Within GGA-PBEsol, L12-ordered CrPt3 (ε_biax = +3% in the (110) plane) is found to have a magnetic moment per atom of 0.7 μB per atom. In the lab, CrPt3 (Pm-3m) shows a net moment of 0.63 μB/atom (from the magnetisation, on an annealed alloy).

Na5CrNi4O10 (R-3m) was studied in PBE+U, where its magnetic moment per atom equals 0.3 μB per atom.

Within GGA-PBEsol, Co21NiPt2 (Immm) is found to have a magnetic moment per atom of 1.5 μB per atom.

Within r²SCAN, Fe2NiB (I-4) (+4.5% axial strain in the [100] direction) (remark: doubtful: the cells may differ in a second way, such as a distortion that only some of them made, so their differences needn't come from the stated change) is found to have a magnetic moment per atom of 1.3 μB per atom.

TiFeIr6 (P-6m2) was studied in TPSS (remark: not the ground state), where its magnetic moment per atom equals 0.3 μB per atom.

C15 HfCo2 (Fd-3m) was studied in LDA, where its magnetic moment per atom equals 0.0 μB per atom.

TiCo2Ge (P42/mmc) was studied in SOGGA, where its magnetic moment per atom equals 0.4 μB per atom. Experimentally, TiCo2Ge (Fm-3m) has a saturation moment per atom of 0.4975 μB (polycrystal, 2 K, SQUID-VSM saturation magnetization).

Within HSE06, Cd2CrAl3O8 (R-3m) (shear strain of +1.12% between the [11-20] and [0001] directions) is found to have a magnetic moment per atom of 0.2 μB per atom.

Within HSE06, Mg3Mn3Se2Te4 (P3m1) is found to have a magnetic moment per atom of 1.2 μB per atom.

FeNbGe2 (Pmmn) (spins up-up-down-down) was studied in OFR2, where its magnetic moment per atom equals 0.0 μB per atom.

Mn6NiBi2 (P-62m) (ε_biax = -3% in the (10-10) plane) was studied in r²SCAN, where its magnetic moment per atom equals 0.0 μB per atom.

PdCo2Sn2 (Pmma) was studied in r²SCAN, where its magnetic moment per atom equals 0.2 μB per atom.

Within SOGGA, Li2MnZrSe4 (P2/m) (spins alternating (001) planes) is found to have a magnetic moment per atom of 0.0 μB per atom.

Within r²SCAN, NbVFe6 (P-6m2) (remark: doubtful: it relaxed to a cell whose proportions differ from the given one's by over 8%) is found to have a magnetic moment per atom of 1.4 μB per atom.

CaMn2Sn2 (I4/mmm) was studied in r²SCAN-L (remark: not the ground state), where its magnetic moment per atom equals 1.1 μB per atom.

La3FeAl2O9 (Cmmm) (+1.6% axial strain in the [010] direction) was studied in AM05, where its magnetic moment per atom equals 0.3 μB per atom.

Within PBEsol+SOC, CsKUBr6 (F-43m) (ε_biax = +1.5% in the (111) plane) is found to have a magnetic moment per atom of 0.2 μB per atom.

Within r²SCAN0, CuGeF4 (C2/c) (under 3 GPa pressure) is found to have a magnetic moment per atom of 0.2 μB per atom.

V2Ni12Si7 (P-3) was studied in GGA-PBEsol, where its magnetic moment per atom equals 0.2 μB per atom.

Within GGA-PBEsol, CoNi2Ga (P4/mmm) is found to have a magnetic moment per atom of 0.5 μB per atom.

Within GGA-PBEsol, Fe7Co2Al3 (Immm) (Immm chemical order, 67% hetero-pairs) is found to have a magnetic moment per atom of 1.4 μB per atom.

Within GGA-PBEsol, Pt4NiGa (Cmmm) (spins ferromagnetic) is found to have a magnetic moment per atom of 0.1 μB per atom.

Within r²SCAN+rVV10, ordered MnTe0.375Se0.625 (Cm) (fixed Zn8Te3Se5 cell) is found to have a magnetic moment per atom of 2.4 μB per atom.

Within BEEF-vdW, Pd2CoSn (F-43m) is found to have a magnetic moment per atom of 0.3 μB per atom.

MnCu5P (P4/mmm) was studied in WC, where its magnetic moment per atom equals 0.6 μB per atom.

Ca3Mn2N4 (C2/m) (ferromagnetic order) was studied in GGA-PBEsol, where its magnetic moment per atom equals 0.1 μB per atom.

MnAu2In (Pmmm) was studied in LDA, where its magnetic moment per atom equals 0.0 μB per atom.

Na2FeRuS6 (R-3) was studied in GGA-PBEsol, where its magnetic moment per atom equals 0.2 μB per atom.

Within r²SCAN-L, CaRhCoP2 (I-4m2) is found to have a magnetic moment per atom of 0.2 μB per atom.

Within WC, TiFeCoGe (F-43m) is found to have a magnetic moment per atom of 0.3 μB per atom.

Within r²SCAN, HfTi2CrC4 (C2/m) is found to have a magnetic moment per atom of 0.2 μB per atom.

HCoOCl (P63mc) (udud magnetic order) was studied in r²SCAN, where its magnetic moment per atom equals 0.0 μB per atom.